First-principles data

| crystal | space group | case | theory | result | experiment |
|---|---|---|---|---|---|
| MoMnSi | Pnma | - | r²SCAN | largest site-resolved magnetic moment 2.89 μ_B; saturation magnetic polarisation Js 0.00 T; spin polarization ratio at the Fermi energy (absolute value) 0.00 %; energy by which FM order is favored over the best competing order -78.6 meV per magnetic atom | - |
| doubly ordered perovskite LaMgNaO6W | P21 | - | r²SCAN | net magnetic moment μ 0.00 μB/atom | - |
| MoO4Zr | I41/amd | - | r²SCAN+U | calculated electronic band gap 2.77 eV | - |
| ScF3 | P-31c | - | HSE | calculated electronic band gap 9.14 eV | - |
| In2MoO3 | P3 | - | r²SCAN | heat of formation -1.48 eV/atom | - |
| GaSi2 | P-3m1 | - | r²SCAN | net magnetic moment μ 0.00 μB/atom | - |
| B2K3Nb2O12Os | Ima2 | - | HSE | largest site-resolved magnetic moment 1.28 μ_B; saturation magnetic polarisation Js 0.00 T; energy by which FM order is favored over the best competing order -66 meV per magnetic atom | - |
| V2TcCo3Si2 | Pn-3m | double counting: fixed, bands: pbesol, kelvin: 600 | PBEsol+DMFT at 600 K with a fixed double counting, paramagnetic | DMFT gap in the paramagnetic phase 0.0 eV; DMFT quasiparticle mass enhancement m*/mb 1.68; linear specific-heat coefficient γ (DMFT, per f.u.) 49.3 mJ/(mol K²); largest PM-state long-lived site magnetic moment along one axis calculated with DMFT 0.47 μ_B; maximum DMFT instantaneous local moment √⟨m_z²⟩ 1.81 μ_B | - |
| KS2Sb | C2/c | - | DD-RSH-CAM with spin-orbit coupling | calculated electronic band gap 2.64 eV | band gap = 1.67 eV (polycrystal, 300 K, database entry flagged as not calculated) |
| LaYNiS5 | Cc | - | r²SCAN+rVV10 | calculated electronic band gap 1.13 eV | - |
| SSb2Se2 | P-3m1 | - | r²SCAN+rVV10 | D_calc 5.42 g/cm³; formation energy with respect to competing phases 27 meV per atom; atomisation energy per atom 3.09 eV/atom | - |
| B2BaO6Ti | R-3 | - | r²SCAN+rVV10 | D_calc 4.22 g/cm³; formation energy with respect to competing phases 12 meV per atom; atomisation energy per atom 6.78 eV/atom | - |